First-principles data

| Compound | Space group | System | experiment | Functional | Remark | Result |
|---|---|---|---|---|---|---|
| monoclinic ScLuO3 | C2/m | - | - | mBJ | - | CBM effective mass 1.71 m0 |
| rhombohedral Ti2CN | R-3m | +1% biaxial strain in the (0001) plane | - | PET-OMAD-S (machine-learned potential) | - | cell volume per atom 9.7 Å³/atom |
| WSe2 | - | atomically thin sheet, +1% biaxial strain in its plane | - | Stillinger-Weber (force field) | - | lowest zone-center optical phonon frequency (negative if imaginary) 173.8 cm-1 |
| orthorhombic ordered Hf0.5Zr0.5MoN2 | Pmm2 | -1% biaxial strain in the (001) plane | - | DFT (r2SCAN) | - | density of states within about 0.2 eV of the Fermi energy 0.242 states/eV per atom; energy relative to the unstrained structure 4.625 meV atom⁻¹; avg. in-plane stress (+ = tension) -6.745 GPa |
| Pb3C2Ge | I-4m2 | - | - | DFT-PBE | - | calculated electronic band gap 0.00 eV |
| hexagonal RhCo | P-6m2 | - | - | DFT-PBE | - | density of states within about 0.2 eV of the Fermi energy 1.200 states/eV per atom; mean Fermi speed 3.429 10⁵ m/s; spin polarisation in the vicinity of the Fermi level -5.47 %; largest single-site spin moment (m_max) 1.859 μB |
| cubic NiS | Fm-3m | -1% biaxial strain in the (001) plane | unstrained NiS (hexagonal NiAs-type, low-temperature phase, P63/mmc): band gap 0.15 eV (single crystal, optical reflectivity) | BLYP | - | calculated electronic band gap 0.00 eV |
| cubic BiSb | F-43m | - | - | DFT-PBE | - | density of states within about 0.2 eV of the Fermi energy 0.493 states/eV per atom; mean Fermi speed 5.163 10⁵ m/s; ΔE relative to P21/m 220.6 meV atom⁻¹ |
| SnGeN2 | I-42d | - | - | PET-MAD-S 1.6 (machine-learned potential) | without LO-TO splitting | highest phonon wavenumber at q = 0 (without LO–TO splitting) 803 cm-1 |
| CsRb2MnF7 | P4/mbm | - | - | PBE+U | - | largest single-site spin moment (m_max) 2.970 μB |
| Ba2BiTaO6 | R-3 | - | Ba2BiTaO6 (R-3): band gap 3.2 eV (film, 40 nm, optical absorption) | r²SCAN+rVV10 | - | calculated electronic band gap 2.85 eV |
| Ru2Cl3Br3 | Pm | +1% biaxial strain in the (001) plane | - | PBE+D3(BJ) | doubtful | density of states within about 0.4 eV of the Fermi energy 0.605 states/eV per atom |
| WS2 | - | sheet, +1% biaxial strain in its plane | - | DFT-PBE | - | energy relative to the unstrained structure 2.761 meV atom⁻¹; mean in-plane 2D stress (positive = tensile) 1.704 N/m |
| Ag2CuAl | Cm | Cm order with 50% unlike pairs | - | PET-MAD-S 1.6 (machine-learned potential) | - | cell volume per atom 15.2 Å³/atom |
| Al3As2Sb | Imm2 | +0.8% uniaxial strain along [100] | - | DFT (LDA) | - | lowest zone-center optical phonon frequency (negative if imaginary) 76.29 cm-1 |
| wurtzite ZnS | P63mc | started as wurtzite | band gap 3.91 eV (2H, 2 K, gap at Gamma) | PBE0@PBE | - | calculated electronic band gap 4.23 eV |
| hexagonal GaP | - | - | GaP (P63mc): band gap 2.19 eV (nanostructure, film, 10 K, photoluminescence excitation) | GW (G0W0@PBEsol) | - | calculated lowest direct bandgap 1.997 eV |
| monoclinic ordered Si0.5Sn0.5 | Cm | - | - | revTPSS | - | calculated electronic band gap 0.00 eV |
| rhombohedral ordered LiTa0.5Nb0.5O3 | R3 | +0.8% uniaxial strain along [0001] | - | PET-OMat-S+D3(BJ) (machine-learned potential) | - | energy relative to the unstrained structure 0.438 meV atom⁻¹; uniaxial normal stress (compression negative) 1.611 GPa |
| Sn2GeSiO8 | P2/m | - | - | hybrid DFT (HSE06) | - | calculated lowest direct bandgap 3.299 eV |
| cubic ordered Ge2.5Si0.5N4 | F-43m | - | - | DFT (LDA) | doubtful: it includes the strain energy of another functional's geometry | E_f -0.56 eV atom⁻¹ |
| cubic NaSr2OsS6 | Fm-3m | at 6 GPa | - | DFT-PBEsol | - | density of states within about 0.2 eV of the Fermi energy 0.754 states/eV per atom |
| rhombohedral ordered Ga1.5Al0.5O3 | R32 | R32 order with 38% unlike pairs | - | GFN1-xTB (tight binding) | - | energy per atom referenced to the R3 atomic arrangement 2.262 meV atom⁻¹ |
| HfNb2MoN4 | P2/m | - | - | PET-OMat-S (machine-learned potential) | - | bulk modulus 290 GPa |